DFT results

crystal; symmetry; case; theory; result; lab value
EuB2O3F2; #150; -; the free ion's multiplets; free f ion's effective moment at 300 K 7.9 μB; -
sodium manganese phosphide (NaMnP); #129; -; r2SCAN; "spin polarisation of a current along its best direction 0.0 %; largest altermagnetic splitting 0.00 eV; mean altermagnetic splitting 0.000 eV"; -
calcium manganese osmium oxide (CaMn2OsO6); #1; -; r2SCAN; "largest atomic moment 3.82 μB; magnetisation 0.61 T; lead of parallel spins over the best other order 1 meV per magnetic atom"; -
K2GdO3; P2/m; -; r2SCAN; magnetic moment 0.00 μB per atom; -
nickel tungsten chloride (NiW2Cl8); #12; -; r2SCAN+U+rVV10; volume 22.9 Å³ per atom; -
lanthanum iridium germanide (LaIr2Ge2); #129; -; r2SCAN; magnetic moment 0.00 μB per atom; -
sodium beryllium phosphide (NaBe4P3); #164; -; r2SCAN; magnetic moment 0.00 μB per atom; -
potassium zinc antimonide (KZnSb2); #129; -; PBE; "density 4.56 g/cm³; energy above competing phases 59 meV/atom; cohesive energy 2.09 eV/atom; states at Fermi level 0.34 per eV per atom"; -
Pr2O2Te; #139; -; PBE; volume 22.2 Å³ per atom; volume = 21.16 Å³/atom (diffraction)
sodium magnesium aluminum iodide (NaMgAlI6); #2; -; diffusion Monte Carlo on cohesion (with LDA's fixed nodes, against r2SCAN); correction by diffusion Monte Carlo to the cohesive energy 0.05 eV per atom; -
tantalum ruthenium phosphide (TaRuP); #62; non-spin-polarized; r2SCAN; volume 13.9 Å³ per atom; -
ordered Zr0.5Ti0.5Be2; #216; -; r2SCAN; "shear modulus 97 GPa; Young's modulus 227 GPa"; -
barium iron oxide (Ba2FeO4); #64; -; r2SCAN+U fit to orders, mean field; mean-field Curie temperature by the fit to orders 354 K; -
Li2GeO3; Cmc21; ion: Li, by: vacancy; the learned potential PET-MAD (on structures that it relaxed and DFT didn't); "migration barrier for Li by vacancies, by a learned potential 0.34 eV; migration barrier for Li by vacancies in all three directions, by a learned potential 1.08 eV"; -
zirconium platinum antimonide (Zr3Pt4Sb4); #215; -; r2SCAN; magnetic moment 0.00 μB per atom; -
Bi3O4Cl; #123; -; r2SCAN+rVV10; "density 8.77 g/cm³; energy above competing phases -16 meV/atom; cohesive energy 3.96 eV/atom"; -
CsTlBiBr5; Ima2; -; r2SCAN+rVV10; volume 34.8 Å³ per atom; -
cobalt iron vanadium oxide (CoFeVO4); #74; -; r2SCAN; volume 10.4 Å³ per atom; -
(CNCl)3(CCl4); #6; -; r2SCAN+D4; density 1.72 g/cm³; -
Ba2NiNbO6; R-3m; -; r2SCAN+U; "largest atomic moment 1.72 μB; magnetisation 0.00 T; lead of parallel spins over the best other order -1 meV per magnetic atom"; -
FePd6C; R-3; -; r2SCAN; formation energy 0.04 eV per atom; -
strontium iridium gallium silicide (SrIr3GaSi); #187; -; r2SCAN; formation energy -0.69 eV per atom; -
CrO(SO4); #2; -; r2SCAN+rVV10; "density 3.46 g/cm³; energy above competing phases 35 meV/atom; cohesive energy 4.73 eV/atom"; -
rubidium iron chloride (Rb3Fe2Cl9); #164; -; r2SCAN+U; magnetic moment 0.00 μB per atom; -